First-principles data

In3N2P (space group No. 44), (100) surface plane, 3.7 Å film / HISS / ionization energy: 6.21 eV
Th2S2SeH2, cerium substituting for thorium (Ce_Th) in a sheet, 25% Ce / DFT (r2SCAN) (remark: doubtful) / ionization energy: 7.53 eV
Pb2SSe (space group No. 129), (101) surface plane, 12.3 Å film / DFT-PBEsol / ionization energy: 4.57 eV
SrScSb (space group P4/nmm), (100) surface, 6.8 Å film / MGGAC / ionization energy: 3.45 eV
full-Heusler Sr2AuBi, (110) surface plane, 5.6 Å film / hybrid DFT (HSE06) / ionization energy: 3.21 eV
Ga4BP4Sb, (11-20) film, about 8 Å thick (on the ordered crystal's own axes), with N for the outermost P / WC / ionization energy: 4.63 eV
CBiO3 (space group No. 166), 2D sheet, 1 layer / TASK / ionization energy: 5.54 eV
Pb3CdS2Se2 (space group No. 166), (10-10) surface plane, 6.0 Å film / DFT-PBEsol / ionization energy: 4.80 eV
InAlO3 (space group No. 161), (11-20) surface plane, 7.7 Å film / HISS / ionization energy: 8.10 eV
MgCu4P2 (space group No. 136), (001) surface plane, 3.7 Å film / HSEsol / ionization energy: 4.74 eV
Na2PtS2 (space group No. 71), (010) surface plane, 9.9 Å film / HISS+SOC / ionization energy: 5.70 eV
Ge2STe (space group No. 160), (11-20) surface plane, 8.0 Å film / DFT-PBEsol / ionization energy: 4.81 eV
Ni2Ge3O8 (space group No. 12), (110) surface plane, 14.6 Å film / vdW-DF2 / ionization energy: 6.40 eV
cadmium monoxide (space group No. 176), (0001) surface plane, 7.4 Å film / vdW-DF2 / ionization energy: 6.22 eV
zirconium disulphide (space group No. 227), (001) surface plane, 10.3 Å film / DFT-PBEsol / ionization energy: 5.86 eV; vs experiment: ZrS2 (P-3m1): ionisation energy 6.9 eV (single crystal, (001) face, photoemission threshold)
KIrS2, (11-20) slab, about 11 Å thick (on the ordered crystal's own axes), with Ag for the outermost K / hybrid DFT (HSE06) / ionization energy: 5.54 eV
silver aluminum ditelluride, (010) slab, about 9 Å thick ({110} on the underlying cubic axes), with Se for the outermost Te / TM / ionization energy: 5.41 eV
rutile MgF2 (space group P42/mnm), (101) surface, 12.8 Å film / HSE12 / ionization energy: 10.43 eV
Ge2SeTe (space group No. 26), 2D sheet, 1 layer / rev-vdW-DF2 / ionization energy: 4.46 eV
Ag2PdF4, (010) slab, about 9 Å thick (on the ordered crystal's own axes), with Br for the outermost F / HSEsol / ionization energy: 6.73 eV
MgCuP (space group No. 186), (11-20) surface plane, 7.9 Å film / HSE12s / ionization energy: 4.57 eV
tetragonal yttrium oxide chloride (space group No. 129), (100) surface plane, 3.9 Å film / optB88-vdW / ionization energy: 7.38 eV
CaCoTeO5 (space group No. 15), (010) surface plane, 9.2 Å film / hybrid DFT (HSE06) / ionization energy: 6.02 eV
Zn2OSe (space group No. 122), (110) surface plane, 7.2 Å film / hybrid DFT (HSE06) / ionization energy: 6.31 eV